Calculated properties

Al3Fe4W (Im-3m), compare: mixture; RPBE; RPBE equilibrium volume 12.35 Å3/atom; E_form (GGA-RPBE) -0.264 eV/atom; largest magnetic moment on any atom in GGA-RPBE 0.00 μB
F4Li3O2P (Ama2), compare: mixture; RPBE; RPBE equilibrium volume 14.58 Å3/atom; E_form (GGA-RPBE) -2.556 eV/atom
H5Hf2SiW2 (P4/nmm), compare: mixture; RPBE; RPBE equilibrium volume 10.13 Å3/atom; E_form (GGA-RPBE) -0.211 eV/atom
AsRu2 (Pnma), compare: mixture; RPBE; RPBE equilibrium volume 14.41 Å3/atom; E_form (GGA-RPBE) -0.022 eV/atom
γ-molybdenum monocarbide, compare: mixture; RPBE; RPBE equilibrium volume 10.52 Å3/atom; E_form (GGA-RPBE) -0.082 eV/atom [observed: formation enthalpy = -8.4 kJ/mol (simple hexagonal, 298 K)]
CILaN2 (P2_1/m), compare: mixture; RPBE; RPBE equilibrium volume 26.67 Å3/atom; E_form (GGA-RPBE) -0.889 eV/atom
SiB6O11 (C2), compare: mixture; RPBE; RPBE equilibrium volume 25.03 Å3/atom; E_form (GGA-RPBE) -2.356 eV/atom
NbRhGe (Pnma), compare: elements; RPBE; RPBE equilibrium volume 15.92 Å3/atom; E_form (GGA-RPBE) -0.596 eV/atom
BGaMgO4 (I-4), compare: elements; RPBE; RPBE equilibrium volume 11.19 Å3/atom; E_form (GGA-RPBE) -2.170 eV/atom
rhombohedral double perovskite Ba2BiO6Ta, compare: mixture; RPBE; RPBE equilibrium volume 16.56 Å3/atom; E_form (GGA-RPBE) -2.367 eV/atom
Al4Cu3O12Sc (Im-3), compare: mixture; RPBE; RPBE equilibrium volume 9.33 Å3/atom; E_form (GGA-RPBE) -1.868 eV/atom
LiCaBO3 (P63/m), compare: elements; RPBE; RPBE equilibrium volume 12.15 Å3/atom; E_form (GGA-RPBE) -2.514 eV/atom [observed: LiCaBO3 (Pbca): volume = 10.30 Å³/atom (diffraction)]